Computed values

Within WC, MgPbS2 (space group I-42d) is found to have a calculated smallest valence-to-conduction band gap at the same k-point of 1.844 eV.
Within HSE, C6H12N2O4Sn (space group C2/c) is found to have a calculated smallest valence-to-conduction band gap at the same k-point of 5.137 eV.
C20H14N4 (space group P-1) (3 GPa) was studied in r2SCAN+D3(BJ), where its calculated smallest valence-to-conduction band gap at the same k-point equals 2.046 eV.
SrBi4O6Br2 (space group I4/mmm) was studied in HSE06+D3(BJ) (remark: doubtful), where its calculated smallest valence-to-conduction band gap at the same k-point equals 1.022 eV.
SnGe2SiTe8 (space group P-4) was studied in HSE, where its calculated smallest valence-to-conduction band gap at the same k-point equals 0.707 eV and its optical transition energy (median) equals 3.382 eV.
ZnBa2O3 (space group Immm) was studied in DSH, where its calculated smallest valence-to-conduction band gap at the same k-point equals 3.234 eV.
TaYMgBaO6 (space group F-43m) (cell parameters taken from BaMgLaTaO6) was studied in LDA, where its calculated smallest valence-to-conduction band gap at the same k-point equals 2.992 eV.
Within M06-SX, SiGe (space group P-3m1) is found to have a calculated smallest valence-to-conduction band gap at the same k-point of 1.333 eV.
Within PBEsol0, C16H11BrO (space group P1) is found to have a calculated smallest valence-to-conduction band gap at the same k-point of 3.828 eV.
Within RS-DDH, SbGaO2S (space group P4mm) is found to have a calculated smallest valence-to-conduction band gap at the same k-point of 3.394 eV.
Within HSE, MoY2Sr3O9 (space group P-3m1) (cell parameters taken from Ba3Y2MoO9) is found to have a calculated smallest valence-to-conduction band gap at the same k-point of 3.315 eV.
3R-MoSe2 (-2% uniaxial strain parallel to [0001]) was studied in HLE17, where its calculated smallest valence-to-conduction band gap at the same k-point equals 1.417 eV. When unstrained MoSe2 (2H, P63/mmc) is measured, the smallest direct gap is 1.69 eV (single crystal, 77 K, A exciton series limit, E perpendicular to c, exciton absorption series).
WSBr4 (space group P-1) (cell parameters taken from WSCl4) was studied in HSE12s, where its calculated smallest valence-to-conduction band gap at the same k-point equals 2.053 eV and its optical transition energy (median) equals 4.464 eV.
Hg2Cd2MgTe5 (space group Imm2) (+4.5% equibiaxial strain in (001)) was studied in GW (G0W0@r2SCAN), where its calculated smallest valence-to-conduction band gap at the same k-point equals 0.716 eV.
Within HSE06@PBE, rutile-type SiO2 is found to have a calculated smallest valence-to-conduction band gap at the same k-point of 7.694 eV. When it is measured, the optical gap is 8.75 eV (single crystal, 290 K, optical absorption threshold).
SiCl3 (space group R-3) was studied in HSE06+D3, where its calculated smallest valence-to-conduction band gap at the same k-point equals 6.583 eV and its optical transition energy (median) equals 11.21 eV.